CsIrS2 (P-3m1) | DFT-r2SCAN | softest optical mode frequency at q = 0 (negative if unstable) 56.17 cm⁻¹ | average high-frequency dielectric constant 8.041 | direction-averaged n(0) 2.836
Zr3CuGa5 (P-62m) | PET-OMat-S (machine-learned potential) | softest optical mode frequency at q = 0 (negative if unstable) 83.25 cm⁻¹
TiNi2P2 (I4/mmm) | DFT-PBEsol | softest optical mode frequency at q = 0 (negative if unstable) 147.7 cm⁻¹
CoPb2I6 (C2/m) | rVV10 | softest optical mode frequency at q = 0 (negative if unstable) 13.01 cm⁻¹
corundum-type Ga2O3, under biaxial strain of -1.2% in the (10-10) plane | DFT-PBEsol | softest optical mode frequency at q = 0 (negative if unstable) 156.2 cm⁻¹ | average high-frequency dielectric constant 4.396 | direction-averaged n(0) 2.097 [measured: Ga2O3 (R-3c): refractive index 2.01 (film, 269 nm, at 633 nm, spectroscopic ellipsometry); unstrained Ga2O3 (α, corundum, R-3c): electronic permittivity 3.69]
GaAlBAs3 (Imm2) | DFT-r2SCAN | softest optical mode frequency at q = 0 (negative if unstable) 85.19 cm⁻¹
AlBP2 (R3m), 4 GPa | PET-OMat-S+D3(BJ) (machine-learned potential) | softest optical mode frequency at q = 0 (negative if unstable) 144.9 cm⁻¹ | lattice thermal conductivity at 300 K, averaged over x, y and z 76.93 W/mK | 300 K lattice thermal conductivity (LTC) transverse to the c axis 77.57 W/mK | lattice thermal conductivity κ_L along c at 300 K 75.63 W/mK | direction-averaged lattice contribution to the thermal conductivity at 300 K with every element isotopically pure 77.91 W/mK
MgScNO (Pmma) | DFT-PBEsol | softest optical mode frequency at q = 0 (negative if unstable) 126.2 cm⁻¹ | average high-frequency dielectric constant 5.032 | lattice thermal conductivity at 300 K, averaged over x, y and z 37.05 W/mK | direction-averaged lattice contribution to the thermal conductivity at 300 K with every element isotopically pure 37.77 W/mK | direction-averaged n(0) 2.243
Y3TaS7 (Cmcm) | MACE-MPA-0 (machine-learned potential) | softest optical mode frequency at q = 0 (negative if unstable) -70.33 cm⁻¹
In4AlN4As (Imm2) | DFT-PBEsol | softest optical mode frequency at q = 0 (negative if unstable) 54.59 cm⁻¹
CoTeI (Pmmn), uniaxially strained by +1.6% along [100] | r²SCAN+rVV10 | softest optical mode frequency at q = 0 (negative if unstable) 53.53 cm⁻¹
FePt2 (Immm) | EAM (force field) (remark: doubtful: it relaxed to a cell whose proportions differ from the given one's by over 8%) | softest optical mode frequency at q = 0 (negative if unstable) 88.20 cm⁻¹